DFT results

RS-DDH predicts that O-site Se (site 4 of 4) in La2ZnO4 (P-1) (1-in-16 replacement) has a theoretical max. energy gap near EF of 4.790 eV and a theoretical E_gap (HOMO-LUMO) of 4.790 eV.
HISS gives a sheet of As2Te3 a theoretical max. energy gap near EF of 1.045 eV and a theoretical E_gap (HOMO-LUMO) of 1.045 eV.
PBEsol predicts that the neutral Cd self-interstitial in ordered CdS0.875Se0.125 (Pmm2) (32 atoms per supercell) has a theoretical max. energy gap near EF of 0.537 eV and a theoretical E_gap (HOMO-LUMO) of 0.000 eV.
HSE06 predicts that Cd-site Cu in ordered Cd0.75Hg0.25S (P-43m) (1-in-12 replacement) has a theoretical max. energy gap near EF of 1.427 eV and a theoretical E_gap (HOMO-LUMO) of 0.000 eV.
TM gives the neutral O self-interstitial in Al5N3O3 (Pmm2) (44 atoms per supercell) a theoretical max. energy gap near EF of 3.343 eV and a theoretical E_gap (HOMO-LUMO) of 3.343 eV.
In experiments on CdSb2O6 (P-31m), the optical gap is 3.48 eV (at an unstated temperature, from a diffuse-reflectance Tauc plot, on a powder). LDA predicts that As substituting for Sb in CdSb2O6 (P-31m) (1 in 6) has a theoretical max. energy gap near EF of 1.608 eV and a theoretical E_gap (HOMO-LUMO) of 1.608 eV.
r²SCANh predicts that RbAuZnS2 (C2/m) has a theoretical max. energy gap near EF of 2.804 eV and a theoretical E_gap (HOMO-LUMO) of 2.804 eV.
PBEsol predicts that a neutral O vacancy (site 1 of 2) in Ca3RuO6 (R-3) (40 atoms per supercell) (remark: doubtful) has a theoretical max. energy gap near EF of 0.275 eV.
r²SCAN+D3(BJ) gives P-site Ge (next to 4 Se) in AlPS2Se2 (P222) (1-in-4 replacement) a theoretical max. energy gap near EF of 1.922 eV and a theoretical E_gap (HOMO-LUMO) of 0.000 eV.
When undoped AgInTe2 (chalcopyrite, I-42d) is measured, the band gap is 0.96 eV. HSE06 predicts that In-site P in silver indium telluride (AgInTe2) (I-42d) (1-in-8 replacement) has a theoretical max. energy gap near EF of 0.761 eV and a theoretical E_gap (HOMO-LUMO) of 0.761 eV.
r²SCAN+D3(BJ) predicts that Sb-site Pb (next to 4 Se and 2 Te) in Bi4Sb2Se4Te5 (P1) (1-in-4 replacement) has a theoretical max. energy gap near EF of 0.406 eV and a theoretical E_gap (HOMO-LUMO) of 0.000 eV.
When AgInSe2 (I-42d) is measured, the band gap is 1.19 eV (optical transmission edge). B1WC predicts that chalcopyrite AgInSe2 (I-42d) has a theoretical max. energy gap near EF of 0.969 eV and a theoretical E_gap (HOMO-LUMO) of 0.969 eV.